Mn$_4$Co$_8$Ge$_3$Si in R$\bar{3}$m, No. 166 / DFT-PBEsol / computed band gap: 0.00 eV
β-acetonitrile (C$_2$H$_3$N), +4.5% [010] uniaxial strain / MS0 / computed band gap: 7.18 eV
Ge$_2$SnTiO$_6$ in Fm$\bar{3}$m, No. 225 / DFT-HSE06 / computed band gap: 3.10 eV
blue gold (AuIn$_2$), shear strain of +5.4% between the [001] and [110] directions / DFT-HSE06 / computed band gap: 0.00 eV [experimental value: unstrained AuIn2 (Fm-3m): band gap 0 eV (a metal, no gap)]
Mg$_2$SnSiAs$_4$ in I$\bar{4}$, No. 82, (100) plane strained biaxially by +2%, remaining dimensions unchanged / DD-RSH-CAM / computed band gap: 1.51 eV
InSeCl$_7$ in P1, No. 1 / evGW0@PBEsol / computed band gap: 5.51 eV
WGe$_2$ in I4/mmm, No. 139, +1.2% isotropic strain within the (001) plane / DFT-HSE06 / computed band gap: 0.00 eV
AgCu$_2$O$_4$ in Imma, No. 74 / PBEsol+DMFT / computed band gap: 0.00 eV
C54 TiGe$_2$ in Fddd, No. 70, +1% [100] uniaxial strain / DFT-r2SCAN / computed band gap: 0.00 eV [experimental value: unstrained TiGe2 (Fddd): band gap 0 eV (metallic, no gap)]
Mg3Y3RhAgCu in P-6 / vdW-DF3-opt2 / computed band gap: 0.00 eV
LiNbO$_3$ in C2/m, No. 12 / DFT-HSE06 / computed band gap: 4.50 eV [experimental value: LiNbO3 (R3c): optical gap 3.8 eV (single crystal, approximate, absorption edge at 330 nm)]
HfMnCoSn in F$\bar{4}$3m, No. 216 / HISS / computed band gap: 1.21 eV
delafossite AgInO$_2$, shear strain of +2.4% between the [11$\bar{2}$0] and [0001] directions / DFT-HSE06 / computed band gap: 1.62 eV [experimental value: unstrained AgInO2 (R-3m): band gap 2.0 eV]
B$_2$CSe in I$\bar{4}$2d, No. 122 / DD-RSH-CAM / computed band gap: 1.65 eV
XeF$_2$ in I4/mmm, No. 139, -1.5% [001] uniaxial strain / mBEEF / computed band gap: 3.70 eV
Ca$_3$V$_2$O$_8$ in C2/m, No. 12, -1.5% [010] uniaxial strain / DFT-HSE06 / computed band gap: 5.04 eV [experimental value: unstrained Ca3V2O8 (R3c): optical gap 3.5 eV (fundamental absorption boundary, optical absorption)]